Q: What does PBEsol give for ZrPdSn [P63mc]?
A: The energy of formation is -0.80 eV/atom.

Q: What does HSE06 give for Ag2TeS [Cmc21]?
A: The volume is 25.6 Å³/atom.

Q: What does TM give for MgTiRhTl [F-43m]?
A: The computed smallest direct gap is 1.047 eV.

Q: What does SevenNet-0 (machine-learned potential) give for ordered GaP0.6Sb0.4 [R3m] (+1.6% strain applied along the [11-20] axis)?
A: The energy relative to the unstrained cell is 1.101 meV/atom and the uniaxial stress, positive in tension is 0.923 GPa.

Q: What does HSE06 give for ZnScInSSe3 [P1]?
A: The density is 4.282 g/cm³, the mean distance to the nearest neighbour is 2.447 Å, the lattice constant a is 5.751 Å, the lattice constant b is 5.819 Å, the lattice constant c is 7.013 Å and the mean distance from In to its 4 nearest neighbours is 2.564 Å.

Q: What does r2SCAN give for Mg8SeSTe6 [Pm]?
A: The computed smallest direct gap is 3.071 eV.

When unstrained Ni3Sn (P63/mmc) is measured, the volume is 12.89 Å³/atom (diffraction).
Q: What does PBEsol give for D019 Ni3Sn (biaxially strained by +0.8% in the (0001) plane)?
A: The volume is 12.5 Å³/atom.

Q: What does HSEsol give for SrCaPt2Ga [Imm2] (biaxially strained by -0.5% in the (010) plane)?
A: The volume is 21.8 Å³/atom.

Q: What does PBEsol give for K3ClI2 [P-3m1] (remark: without LO-TO splitting)?
A: The top optical phonon is 150 cm-1.

Task: estimate the HSE06+D3 result for AgBO2 [C2/c].
Answer: computed band gap 3.26 eV

Q: What does WC give for CsBiSTe [R3m] (remark: doubtful)?
A: The hole mass (harmonic mean over directions) is 0.668 m_e.

Task: estimate the LDA result for Zr3V2Zn [P4/mmm] (remark: not the ground state; doubtful).
Answer: energy of formation 0.04 eV/atom

Q: What does MACE-MPA-0 (machine-learned potential) give for Pb2Zn2SSe3 [Pm]?
A: The volume is 24.9 Å³/atom.

Q: What does PBEsol give for BaWS4 [I41/a]?
A: The mean electronic relative permittivity is 6.131 and the long-wavelength refractive index (mean over directions) is 2.476.

Q: What does r2SCAN+rVV10 give for NiPSe3 [C2/m] (+3.6% biaxial strain in the (001) plane, other dimensions held) (remark: not the ground state)?
A: The largest spin moment on one atom is 1.395 μB, the energy relative to the unstrained cell is 26.41 meV/atom and the mean in-plane stress, positive in tension is 5.033 GPa.

Task: estimate the rSCAN result for Ba2ScRuO6 [Fm-3m] (remark: not the ground state).
Answer: energy of formation -2.80 eV/atom

Q: What does optB86b-vdW give for TaNbO2Br4I2 [Cm] (-0.8% strain applied along the [001] axis)?
A: The computed smallest direct gap is 0.997 eV.

Task: estimate the r2SCAN+D3(BJ) result for AgSi [P21/m] (at the lattice parameters of MgSi).
Answer: density of states within about 0.2 eV of the Fermi level 0.199 states/eV per atom and mean Fermi velocity 9.525 10⁵ m/s

Task: estimate the B3PW91 result for MgHg4STe4 [I-4m2] (+1.5% biaxial strain in the (001) plane, other dimensions held).
Answer: computed band gap 0.56 eV

Q: What does r2SCAN give for Ga3AlNSb2As [Pm]?
A: The density of states within about 0.4 eV of the Fermi level is 0.100 states/eV per atom, the highest zone-centre vibration of the computed cell is 523.1 cm⁻¹ and the energy of mixing from Ga3AlNAs3 and Ga3AlNSb3 in the Pm structure is -4.514 meV/atom.

Task: estimate the LDA result for TaO [P4/nmm] (+1.2% strain applied along the [001] axis).
Answer: density of states within about 0.2 eV of the Fermi level 0.600 states/eV per atom, mean Fermi velocity 4.258 10⁵ m/s, energy relative to the unstrained cell 1.450 meV/atom and uniaxial stress, positive in tension 3.235 GPa

Q: What does rVV10 give for AlGa3O4F4 [P3m1]?
A: The density is 4.413 g/cm³, the mean distance to the nearest neighbour is 1.877 Å, the lattice constant a is 6.479 Å, the lattice constant c is 3.893 Å and the mean distance from the O site to its 3 nearest neighbours is 1.871 Å.

Task: estimate the evGW0@r2SCAN result for Na4Ca4AsP3 [P-43m].
Answer: computed band gap 2.91 eV

Q: What does r2SCAN give for CaBr3 [P-1]?
A: The volume is 33.3 Å³/atom.